First-principles data

[PET-OMAD-S (machine-learned potential)] AuCuRhZn [F-43m, no. 216]: minimum optical phonon frequency ω_min at the Γ point (imaginary modes negative) = 135.0 cm-1
[HISS] CuInSn [R-3m, no. 166], neutral hydrogen interstitial, 24-atom cell: density of states within about 0.4 eV of the Fermi energy = 0.280 states/eV per atom
[PBEsol] S6TeZn7 [R3m, no. 160], neutral tellurium antisite on the zinc site (site 7 of 7), 42-atom cell, from the pure elements: ΔEf = 2.75 eV
[PBEsol] lutetium orthovanadate, (001)-oriented film, about 8 Å thick (on the ordered crystal's own axes), with Se for the outermost O: avg. NN distance rNN = 1.993 angstrom, vertical distance between the top and bottom atoms = 8.506 angstrom, nearest-neighbor distance between a substituted site and the rest of the film = 2.427 angstrom
[PBEsol] BiIn3Se(100) surface [P2_1/m, no. 11], 13.0 Å film: workfunction = 4.52 eV
[HSE06] Pt5GeP [P4/mmm]: theoretical energy band gap = 0.00 eV
[rMS-RPBEl] Y4As3Sb [Cmmm], neutral Y vacancy (next to 4 As and 2 Sb), 32-atom cell, from the pure elements (remark: doubtful: it includes the strain energy of another functional's geometry): ΔEf = 5.54 eV
[BEEF-vdW] CaCd2Cs2O4 [C2/m, no. 12], nitrogen dopant on an oxygen site (6-fold site), 1 in 12 (remark: doubtful: it includes the strain energy of another functional's geometry): substitution energy = 4.78 eV
[PBEsol] Ga3Y2Zn [P3m1, no. 156], neutral yttrium vacancy defect (site 1 of 2), 24-atom cell, from the pure elements (remark: doubtful: it relaxed to a cell whose proportions differ from the given one's by over 8%): ΔEf = 2.60 eV
[HSE06] ordered Cd0.25Hg0.75Se [I-42m, no. 121], indium dopant on a cadmium site, 1 in 4: theoretical highest occupied to lowest unoccupied eigenvalue gap = 0.000 eV
[HSE06] tetragonal perovskite potassium manganese fluoride [I4/mcm, no. 140]: theoretical widest DOS gap near the Fermi level EF = 5.177 eV, theoretical highest occupied to lowest unoccupied eigenvalue gap = 5.177 eV, largest on-site spin moment = 4.426 μ_B; vs lab value: KMnF3 (Pnma): ordered moment 4.8 μB (for Mn, give or take 0.2, at 10 K, by neutron diffraction, on a powder)
[PBEsol] C3Ca3Se(11-20) surface [P-6m2, no. 187], 6.1 Å film: valence band maximum below the vacuum level = 3.23 eV
[r²SCAN+SOC] GeSbTe3, arsenic dopant on a germanium site in a sheet, 25% As (remark: doubtful): density of states within about 0.4 eV of the Fermi energy = 0.433 states/eV per atom
[PBEsol] NbW4Mo [P3m1], (11-20) surface, 6.7 Å film: E_surf = 3.45 J/m²
[GW (G₀W₀@r²SCAN)] Al2NbO8Ta [Cm, no. 8], neutral helium interstitial, 36-atom cell: theoretical widest DOS gap near the Fermi level EF = 5.972 eV, theoretical highest occupied to lowest unoccupied eigenvalue gap = 5.972 eV
[r²SCAN+D3(BJ)-ATM] HfV2P [Cmcm], (100) surface, 8.3 Å film (remark: doubtful: it includes the strain energy of another functional's geometry): E_surf = 3.03 J/m²
[HSE06+D3(BJ)] SSeW [Pm, no. 6]: theoretical minimum direct energy gap = 1.984 eV, hole effective mass (harmonic mean over directions) = 0.691 m0; vs lab value: SSeW (alloy, P63/mmc): optical gap 1.77 eV (1 layer, micro-photoluminescence peak)
[r²SCAN+D3(BJ)-ATM] Cd2CuO8P2 [P-1, no. 2]: largest on-site spin moment = 0.704 μ_B
[HISS] AuCuIn, (001)-oriented film, about 14 Å thick (on the ordered crystal's own axes), with Al for the outermost In: theoretical energy band gap = 0.00 eV
[r²SCAN+SOC] Ag2Cu3Pt(110) surface [Pmmm, no. 47], 4.4 Å film (remark: doubtful: it includes the strain energy of another functional's geometry): E_surf = 1.23 J/m²
[LDA] NTi3Zn2 [P4_132, no. 213], neutral titanium vacancy defect, 24-atom cell, from the pure elements (remark: doubtful: it includes the strain energy of another functional's geometry): ΔEf = 3.10 eV
[r²SCAN+SOC] ordered Mg0.8Zn0.2Rh [P4/mmm, no. 123] (remark: doubtful: it includes the strain energy of another functional's geometry): ΔEf = -0.45 eV atom⁻¹
[optB86b-vdW] dizirconium silicide [I4/mcm, no. 140], niobium dopant on a silicon site, 1 in 8: density of states within about 0.4 eV of the Fermi energy = 0.759 states/eV per atom
[HSE06] CoSn, (10-10)-oriented film, about 10 Å thick: workfunction = 4.17 eV